Simulation summary

- calcium platinum gallium silicide (CaPt2GaSi) (Cmme, #67), Fe atom occupying a Pt lattice site (5-fold site), 1 of 12 replaced: r2SCAN a 5.865 angstrom, b 5.936 angstrom, lattice parameter c 10.28 angstrom, avg. dopant–NN distance (5 neighbors) 2.460 angstrom, atomic volume change ΔΩ/Ω_0 -0.383 %
- Sn2GeTe4 (P-1, #2), Bi atom occupying a Sn lattice site, 1 of 10 replaced: r2SCAN a 4.205 angstrom, b 7.400 angstrom, lattice parameter c 8.291 angstrom, avg. dopant–NN distance (6 neighbors) 3.138 angstrom, atomic volume change ΔΩ/Ω_0 0.848 %
- cesium antimonide (Cs2Sb) (Pnma, #62): r2SCAN a 16.36 angstrom, b 6.464 angstrom, lattice parameter c 11.22 angstrom, mass per unit volume 4.339 g/cm^3, average distance from each atom to its closest neighbor 3.498 angstrom, separation of the closest pair of atoms 2.925 angstrom; vs experiment: a = 15.985, b = 6.319, c = 10.995 Å (diffraction, on the paper's own axes)
- CdIn2GeAs4 (I-42m, #121): r2SCAN a 6.055 angstrom, lattice parameter c 11.73 angstrom
- yttrium scandium telluride (Y2ScTe2) (P4/mbm, #127): r2SCAN a 8.115 angstrom, lattice parameter c 4.036 angstrom, mass per unit volume 5.972 g/cm^3, average distance from each atom to its closest neighbor 3.040 angstrom, separation of the closest pair of atoms 3.028 angstrom
- SnSi3C2Ge2 (Pm, #6), In atom occupying a Sn lattice site (site 1 of 2), 1 of 4 replaced: r2SCAN a 6.295 angstrom, b 3.570 angstrom, lattice parameter c 12.07 angstrom, avg. dopant–NN distance (3 neighbors) 2.246 angstrom, atomic volume change ΔΩ/Ω_0 -0.047 %
- Ti4Ru5Al intermetallic (P4/mmm, #123), Hf atom occupying a Ti lattice site (14-fold site), doped with 12.5% hafnium: r2SCAN a 3.074 angstrom, lattice parameter c 15.30 angstrom, avg. dopant–NN distance (14 neighbors) 2.862 angstrom, atomic volume change ΔΩ/Ω_0 1.805 %
- NaVO2F2 (P21, #4), Pb atom occupying a Na lattice site, 1 of 4 replaced: r2SCAN a 6.419 angstrom, b 3.544 angstrom, lattice parameter c 7.218 angstrom, avg. dopant–NN distance (6 neighbors) 2.460 angstrom, atomic volume change ΔΩ/Ω_0 3.393 %
- HfZrCN (P3m1, #156), P atom occupying a C lattice site (site 1 of 3), doped with 16.7% phosphorus: r2SCAN a 3.288 angstrom, lattice parameter c 16.32 angstrom, avg. dopant–NN distance (6 neighbors) 2.604 angstrom, atomic volume change ΔΩ/Ω_0 3.204 %
- TaW3Se6Te2 (P-6m2, #187), Nb atom occupying a W lattice site (next to 3 Se and 3 Te), 1 of 9 replaced: r2SCAN+rVV10 a 3.409 angstrom, lattice parameter c 26.64 angstrom, avg. dopant–NN distance (6 neighbors) 2.665 angstrom, atomic volume change ΔΩ/Ω_0 0.465 %
- TlSe-type InGaTe2, Si atom occupying an In lattice site, 1 of 8 replaced: r2SCAN a 8.509 angstrom, lattice parameter c 6.712 angstrom
- Cu3Au-type MnPt3, Ir atom occupying a Pt lattice site, doped with 16.7% iridium: PBEsol a 3.856 angstrom, avg. dopant–NN distance (12 neighbors) 2.727 angstrom, atomic volume change ΔΩ/Ω_0 -1.307 %
- epsilon-tricobalt nitride, Mn atom occupying a Co lattice site, 1 of 18 replaced: PBEsol a 4.469 angstrom, lattice parameter c 4.282 angstrom, avg. dopant–NN distance (2 neighbors) 1.871 angstrom, atomic volume change ΔΩ/Ω_0 0.481 %
- Cd7Se2Te5 (R3m, #160), Zn atom occupying a Cd lattice site (site 4 of 7), 1 of 21 replaced: r2SCAN a 4.536 angstrom, lattice parameter c 77.83 angstrom, avg. dopant–NN distance (4 neighbors) 2.595 angstrom, atomic volume change ΔΩ/Ω_0 -0.967 %
- Be2Hf (P6/mmm), Sc substituting for Hf, 1 in 12: r2SCAN a 3.789 angstrom, lattice parameter c 3.167 angstrom, avg. dopant–NN distance (12 neighbors) 2.732 angstrom, atomic volume change ΔΩ/Ω_0 0.471 %
- zinc aluminum zirconium nitride (Zn3Al2Zr3N8) (Cm, #8), C atom occupying a N lattice site (site 5 of 6), 1 of 16 replaced: r2SCAN a 11.46 angstrom, b 6.859 angstrom, lattice parameter c 5.266 angstrom, avg. dopant–NN distance (4 neighbors) 2.008 angstrom, atomic volume change ΔΩ/Ω_0 0.628 %
- beta-cristobalite silicon dioxide (I-42d, #122), Be atom occupying a Si lattice site, 1 of 16 replaced: HSE06 a 4.942 angstrom, lattice parameter c 7.444 angstrom, avg. dopant–NN distance (4 neighbors) 1.581 angstrom, atomic volume change ΔΩ/Ω_0 -1.421 %
- gamma-TiCu, Li atom occupying a Cu lattice site, doped with 25% lithium: r2SCAN a 3.087 angstrom, lattice parameter c 6.006 angstrom, avg. dopant–NN distance (9 neighbors) 2.617 angstrom, atomic volume change ΔΩ/Ω_0 1.448 %
- TaNbMoCr intermetallic (F-43m, #216): r2SCAN a 6.312 angstrom
- CaInVF6 (P312): PBEsol a 5.662 angstrom, lattice parameter c 5.655 angstrom
- Ta6TiC7 (R-3m), Mo substituting for Ta (site 3 of 3), 5.56% Mo: r2SCAN a 3.142 angstrom, lattice parameter c 53.78 angstrom, avg. dopant–NN distance (6 neighbors) 2.243 angstrom, atomic volume change ΔΩ/Ω_0 -0.276 %
- potassium sodium thorium oxide (K2Na2ThO4) (C2/m, #12): HSE06 a 12.69 angstrom, b 3.717 angstrom, lattice parameter c 8.905 angstrom, mass per unit volume 4.160 g/cm^3, average distance from each atom to its closest neighbor 2.395 angstrom, cell angle beta (conventional cell) 127.0 deg
- double perovskite Ba2YSbO6 (Fm-3m), Hf substituting for Y, 1 in 4: PBEsol a 8.398 angstrom, avg. dopant–NN distance (6 neighbors) 2.089 angstrom, atomic volume change ΔΩ/Ω_0 0.020 %
- cobalt manganese titanium oxide (CoMn2TiO6) (R3, #146), Cd atom occupying a Mn lattice site (site 1 of 2), 1 of 8 replaced: r2SCAN a 5.066 angstrom, lattice parameter c 13.85 angstrom, avg. dopant–NN distance (6 neighbors) 2.262 angstrom, atomic volume change ΔΩ/Ω_0 1.657 %
- CoPtNiAl intermetallic (Cm, #8): r2SCAN a 4.693 angstrom, b 2.710 angstrom, lattice parameter c 8.243 angstrom
- Pb8STe7 (P-1), Sn substituting for Pb (site 2 of 4), 1 in 16: r2SCAN (remark: doubtful: the cells may differ in a second way, such as a distortion that only some of them made, so their differences needn't come from the stated change) a 4.580 angstrom, b 7.912 angstrom, lattice parameter c 15.80 angstrom, avg. dopant–NN distance (6 neighbors) 3.203 angstrom, atomic volume change ΔΩ/Ω_0 0.254 %
- SbSeCl, S atom occupying a Cl lattice site in a sheet, 1 of 12 replaced: r2SCAN a 4.023 angstrom, thickness between the outermost atoms 3.492 angstrom, avg. dopant–NN distance (3 neighbors) 2.620 angstrom, change in the in-plane area per atom 0.859 %
- radium iodide (RaI4) (P-1, #2), Te atom occupying an I lattice site (site 2 of 4), 1 of 24 replaced: r2SCAN (remark: doubtful: the cells may differ in a second way, such as a distortion that only some of them made, so their differences needn't come from the stated change) a 6.300 angstrom, b 8.681 angstrom, lattice parameter c 9.438 angstrom, atomic volume change ΔΩ/Ω_0 4.444 %
- Co2Pt2PdNi intermetallic (P4mm, #99), Ru atom occupying a Co lattice site (next to 4 Co and 8 Pt), doped with 12.5% ruthenium: PBEsol a 2.655 angstrom, lattice parameter c 11.00 angstrom, avg. dopant–NN distance (12 neighbors) 2.654 angstrom, atomic volume change ΔΩ/Ω_0 0.938 %
- MgGeP2 (I-42d): r2SCAN a 5.765 angstrom, lattice parameter c 10.62 angstrom
- Zn7S5Te2 (P1, #1), As atom occupying a S lattice site (site 3 of 5), 1 of 10 replaced: r2SCAN a 3.883 angstrom, b 8.966 angstrom, lattice parameter c 9.813 angstrom, avg. dopant–NN distance (4 neighbors) 2.367 angstrom, atomic volume change ΔΩ/Ω_0 0.712 %
- TiCu2 intermetallic (Fd-3m, #227), Mn atom occupying a Cu lattice site, 1 of 16 replaced: r2SCAN a 6.889 angstrom, avg. dopant–NN distance (6 neighbors) 2.439 angstrom, atomic volume change ΔΩ/Ω_0 0.959 %